First-principles data

monoclinic InAl<sub>5</sub>N<sub>4</sub>P<sub>2</sub> [Cm], neutral Al-site vacancy (site 1 of 5), supercell of 36 atoms | TASK | average DOS within approximately ±0.4 eV of the Fermi level 0.048 states/eV per atom
trigonal TaMo<sub>3</sub>Se<sub>6</sub>Te<sub>2</sub> [P3m1], Sc-for-Mo substitution (site 2 of 3), on 1 of 9 sublattice sites | HSE06 (remark: doubtful: the run may have ended in a false, metastable or unconverged electronic or spin state) | total magnetic moment per cell 0.331 μ_B | largest local spin magnetic moment μ<sub>spin</sub> 0.242 μ_B
trigonal RuAgCu<sub>2</sub>(11-20) surface [P3m1], film thickness 5.3 Å | HSE06 | calculated band gap E<sub>g</sub> 0.0 eV
triclinic AgP<sub>2</sub>BiS<sub>6</sub> [P-1], Cl-for-S substitution (site 2 of 6), on 1 of 24 sublattice sites | MACE-MPA-0 (machine-learned potential) | substitution energy -0.4 eV
VMoO5 [Cm], (010) surface, 9.3 Å film | HSE06 | calculated band gap E<sub>g</sub> 0.0 eV [expt.: bulk VMoO5 (P4/n): optical gap 0.9 eV (direct allowed plot, lower of two edges, photoacoustic spectroscopy)]
ZrSiO4 [I41/amd], Ga substituting for Zr, 1 in 6 | PBEsol | substitution energy 8.8 eV
trigonal Ge<sub>3</sub>Si<sub>2</sub>C [P3m1], neutral Ge-on-C antisite defect, supercell of 54 atoms | BEEF-vdW | average DOS within approximately ±0.4 eV of the Fermi level 0.100 states/eV per atom
Fe2Co5Si [Pbam] | r²SCAN | unit-cell edge length a 4.818 Å | b-axis lattice constant 9.434 Å | cell parameter along the c axis 3.867 Å | density 8.208 g/cc | average nearest-neighbor distance ⟨d<sub>NN</sub>⟩ 2.387 Å | minimum distance between any two atoms 2.365 Å
trigonal Ba<sub>5</sub>V<sub>5</sub>O<sub>14</sub> [P-3m1], Bi-for-vanadium substitution (site 2 of 3), on 1 of 5 sublattice sites | r²SCAN (remark: doubtful) | substitution energy 4.9 eV
rhombohedral ZnSiO<sub>3</sub>(11-20) surface [R3m], film thickness 11.0 Å | MACE-MPA-0+D3(BJ) (machine-learned potential) | E<sub>surf</sub> 0.1 J/m²
orthorhombic Sr<sub>4</sub>Zn<sub>3</sub>Ge [Pmm2], neutral Zn interstitial, supercell of 32 atoms | SOGGA11 | average DOS within approximately ±0.4 eV of the Fermi level 0.688 states/eV per atom
PdZn5 [P-62m] | r²SCAN | average DOS within approximately ±0.4 eV of the Fermi level 0.239 states/eV per atom
monoclinic Li<sub>3</sub>AsSSe<sub>3</sub> [Cm] | HSE06 (remark: doubtful) | CBM effective mass 0.90 mₑ
rhombohedral ZnAlAsSe(11-20) surface [R3m], film thickness 4.0 Å | HSE06 | average nearest-neighbor distance ⟨d<sub>NN</sub>⟩ 2.382 Å | height difference between the highest and lowest nuclei in the film 2.527 Å | minimum distance between any two atoms 2.367 Å
monoclinic Ge<sub>9</sub>C(010) surface [Cm], film thickness 7.7 Å | PET-OMAD-S (machine-learned potential) | E<sub>surf</sub> 1.0 J/m²
orthorhombic KAu<sub>3</sub>Sn<sub>3</sub> [Pmmn] | r²SCAN | unit-cell edge length a 4.663 Å | b-axis lattice constant 7.783 Å | cell parameter along the c axis 9.391 Å | density 9.608 g/cc | average nearest-neighbor distance ⟨d<sub>NN</sub>⟩ 2.893 Å | minimum distance between any two atoms 2.775 Å [expt.: a = 4.661, b = 7.659, c = 9.271 Å (293 K, diffraction, on the paper's own axes)]